Calculated properties

Calculations on SnO2 (P6222) with DFT-PBE yield a volume per atom of 23.3 Å^3/atom. In experiments on SnO2 (P42/mnm), the volume is 11.91 Å³/atom (diffraction).
Calculations on In2GaAlS6 (P-6m2) (at 2 GPa) with DFT-PBEsol yield a calculated band gap of 0.48 eV.
With DFT (LDA), we obtain for CdZn6Se3Te4 (R3m) (+3% biaxial strain in the (0001) plane) (remark: doubtful: the gap is so narrow that the bands may be crossed or inverted) a calculated smallest valence-to-conduction band gap at the same k-point of 0.107 eV.
Calculations on Co2Pt3Si10 (I4/mmm) (+1.2% biaxial strain in the (001) plane) with DFT-PBEsol yield a volume per atom of 14.5 Å^3/atom.
Calculations on Ga2CO (P-6m2) with DFT-PBEsol yield a volume per atom of 11.6 Å^3/atom.
Calculations on TlPbI3 (Pm-3m) with DFT-PBE yield an arithmetic mean of the Voigt and Reuss shear moduli of 5.32 GPa, a Hill-averaged Young's modulus of 14.31 GPa, a C11 of 37.42 GPa, a C12 of 4.30 GPa and a C44 of 1.87 GPa.
Calculations on alpha-AsS with DFT (LDA) yield a calculated band gap of 1.43 eV. Experiment gives AsS (P21/c) a band gap of 2.4 eV (α-realgar).
With DFT-HSE06, we obtain for tetragonal PbTiO3 (on the lattice of BaTiO3) a calculated band gap of 2.91 eV.
Calculations on Ta3Sn (P63/mmc) with SevenNet-0 (machine-learned potential) yield a volume per atom of 19.2 Å^3/atom. Experimentally, Ta3Sn (Pm-3n) has a volume of 18.36 Å³/atom (diffraction).
Calculations on Li2CoCl4 (Cmmm) (+1.6% uniaxial strain along [100], other dimensions held) with PBE0 yield a largest atomic spin magnetic moment of 2.659 μ_B. Experiment gives unstrained Li2CoCl4 (Cmmm) an ordered moment of 2.1 μB (for Co, 1.5 K, zero-field neutron powder diffraction).
Calculations on Mn3WP2As2 (Pm) (+1.2% biaxial strain in the (001) plane) with DFT-PBEsol yield a magnetization M of 0.70 μB/atom.
Calculations on Si2CGe (Pm) (+2.4% uniaxial strain along [001], other dimensions held) with DFT-PBEsol yield a mean nearest-neighbour distance of 2.065 angstrom, a smallest first-neighbour distance of silicon of 1.926 angstrom and a longest center-to-vertex distance in the Si coordination polyhedron of 2.409 angstrom.
With vdW-DF-cx, we obtain for IrCo7 (Fmmm) a D(E) averaged from about 0.2 eV below to about 0.2 eV above EF of 1.504 states/eV per atom, a spin polarization near EF of -30.40 % and a largest atomic spin magnetic moment of 1.575 μ_B.
Calculations on Ga2AlN3 (Cm) (-3% biaxial strain in the (100) plane) with PET-OMAD-S (machine-learned potential) yield an elastic strain energy of 22.06 meV/atom and a mean in-plane stress σ∥ (positive = tensile) of -10.93 GPa.
With SCAN, we obtain for CuAlCr4S8 (F-43m) a magnetization M of 0.86 μB/atom.
With DFT (LDA), we obtain for Mg5Zn3Se6Te2 (P1) (P1 order with 54% unlike pairs) a heat of formation of -0.90 eV/atom.